We ran MACE-MPA-0 (machine-learned potential) on Cu₂TiZr (space group #8) (+1% uniaxial strain along [001]) and found that its strain-induced change in total energy is 0.211 meV/atom and its uniaxial normal stress (compression negative) is 0.472 GPa.

We ran LDA on Al (space group I4/mmm) and found that its average volume per atom is 17.7 Å³ per atom. Measurements on Al (Fm-3m) find a volume of 16.60 Å³/atom (diffraction).

When MgSe₂Zn (space group #160) is calculated with PBE+D4, the formation enthalpy is -0.92 eV per atom.

We ran EAM (force field) on AgAl₇ (space group #166) (remark: without LO-TO splitting) and found that its maximum zone-center phonon frequency (no LO-TO splitting) is 300 cm-1.

When MgCd2ZnS4 (space group P3m1) (+2% uniaxial strain along [1-100]) is calculated with BLYP, the computed energy band gap is 1.60 eV.

We ran r2SCAN on In2SeS (space group Pmn21) and found that its electron effective mass m* is 0.36 m_0.

When GeNi₂Si (space group #4) (-1.6% biaxial strain in the (001) plane) is calculated with PET-OMat-S (machine-learned potential), the strain-induced change in total energy is 1.707 meV/atom and the average in-plane stress (σ_xx + σ_yy)/2 (tensile > 0) is -1.241 GPa.

We ran WC+SOC on LiAuCl2 (space group P3m1) and found that its harmonic average of the effective mass of holes over crystal directions is 3.545 m_0.

When Cu is calculated with PBE, the average volume per atom is 12.0 Å³ per atom. Experiment gives it a volume of 11.79 Å³/atom (293 K, diffraction).

When A-type La₂O₃ (at 3 GPa) is calculated with PBE, the unit-cell edge length a is 3.931 Å, the length of lattice vector c is 6.098 Å, the mass per unit volume is 6.632 g/cm^3 and the average distance from the La site to its 7 nearest neighbors is 2.527 Å. Measurements on La2O3 (P-3m1) at ambient pressure find a density of 6500 kg/m³. Measurements on La2O3 (hexagonal, P-3m1) at ambient pressure find a = 3.937, c = 6.13 Å.

When Al₄CoRhRu₂ (space group #123) is calculated with LDA (remark: doubtful), the DOS within ~0.2 eV of E_F is 0.507 states/eV per atom.

When Al₂CuRh (space group #123) (+1% biaxial strain in the (001) plane) is calculated with PBE, the average volume per atom is 13.6 Å³ per atom.

We ran PBE on GeO₄Ti (space group #65) (remark: without LO-TO splitting) and found that its maximum zone-center phonon frequency (no LO-TO splitting) is 772 cm-1.

We ran PBE on InSb (space group Pmmn) (+1% biaxial strain in the (100) plane) and found that its average volume per atom is 29.2 Å³ per atom. Experimentally, unstrained InSb (F-43m) has a volume of 34.12 Å³/atom (diffraction).

We ran PET-MAD-S 1.6 (machine-learned potential) on CsS₆W₂ (space group #227) (remark: without LO-TO splitting) and found that its maximum zone-center phonon frequency (no LO-TO splitting) is 483 cm-1.

We ran PBEsol on Mo₇N₈W (space group #187) (-3% uniaxial strain along [1-100]) and found that its strain-induced change in total energy is 16.46 meV/atom and its uniaxial normal stress (compression negative) is -17.70 GPa.